Q: What does GW (G0W0@r2SCAN) give for K4PdP2S8 (P-1)?
A: The calculated band-gap energy is 3.68 eV.

Q: What does HSE06 give for In$_5$SnSb$_3$Te (P1) (-3.6% uniaxial strain along [010], other dimensions held)?
A: The calculated band-gap energy is 0.35 eV.

Q: What does HISS give for HfCu$_5$Al$_4$ (P4/mmm)?
A: The calculated band-gap energy is 0.00 eV.

Task: estimate the GW (G0W0@r2SCAN) result for CaCu$_2$SiS$_4$ (I-42m) (+0.8% uniaxial strain along [100]).
Answer: calculated band-gap energy 2.71 eV

Q: What does r2SCAN give for Ru$_2$Ag (R32)?
A: The calculated band-gap energy is 0.00 eV.

Task: estimate the HSE06 result for ScRh$_3$B$_2$ (P6/mmm) (+3% shear strain between [0001] and [1-100]).
Answer: calculated band-gap energy 0.00 eV

Task: estimate the HSE06 result for Sc2CrS4 (C2/m) (remark: doubtful).
Answer: calculated band-gap energy 1.42 eV

Task: estimate the HSE06 result for KCd$_2$BO$_3$BrCl (R3) (on the lattice of RbCd2BO3BrCl).
Answer: calculated band-gap energy 4.03 eV

Q: What does PBEsol give for BaTeSe2 (P4mm) (+1% biaxial strain in the (001) plane)?
A: The calculated band-gap energy is 0.00 eV.

Task: estimate the r2SCAN-L result for PdAg (Pmmn).
Answer: calculated band-gap energy 0.00 eV

Q: What does HSE06 give for Rh$_2$Fe$_3$ (I4/mmm)?
A: The calculated band-gap energy is 0.00 eV.

Task: estimate the HSE06 result for TiAl3-type TaPd$_3$ (+3% biaxial strain in the (001) plane, other dimensions held).
Answer: calculated band-gap energy 0.00 eV

Q: What does HSE06 give for RbClF (I4/mmm) (on the lattice of CsClF)?
A: The calculated band-gap energy is 4.55 eV.

Task: estimate the r2SCANh result for Mn2RuC6N6 (P-31m) (remark: not the ground state).
Answer: calculated band-gap energy 4.00 eV

Q: What does r2SCAN+D3(BJ)-ATM give for Fr$_5$CuO$_2$Te (P4/mmm) (-1% biaxial strain in the (110) plane)?
A: The calculated band-gap energy is 0.56 eV.

Task: estimate the PBEsol result for Pb$_4$Se$_2$TeS (Cm).
Answer: calculated band-gap energy 0.32 eV

Q: What does v2-sregTM give for YSc2AlN4 (Cmmm) (+2.4% biaxial strain in the (010) plane)?
A: The calculated band-gap energy is 0.39 eV.

Task: estimate the HSE06 result for Cu$_2$HgGeS$_2$Te$_2$ (Fmm2) (remark: doubtful).
Answer: calculated band-gap energy 0.58 eV

Q: What does TASK give for Al$_6$As$_5$Sb (P3m1) (on the lattice of Ga6As5Sb)?
A: The calculated band-gap energy is 1.72 eV.

Q: What does WC give for BeO (I4/m) (+4.5% biaxial strain in the (001) plane)?
A: The calculated band-gap energy is 5.88 eV.
Measurements on unstrained BeO (wurtzite, P63mc) find a band gap of 10.6 eV.

Q: What does HSE06 give for Zn$_4$Sn$_3$GeN$_8$ (P1) (at 10 GPa)?
A: The calculated band-gap energy is 1.99 eV.

Q: What does M06 give for LaInO$_3$ (P6$_3$/mmc) (+2.4% biaxial strain in the (0001) plane, other dimensions held)?
A: The calculated band-gap energy is 3.77 eV.

Q: What does HSE06 give for orthorhombic perovskite SrZrO$_3$ (Pnma)?
A: The calculated band-gap energy is 5.32 eV.

Task: estimate the HSE06 result for CdZn$_5$S$_4$Se$_2$ (P3m1) (+3.38% shear strain between [11-20] and [1-100]).
Answer: calculated band-gap energy 1.75 eV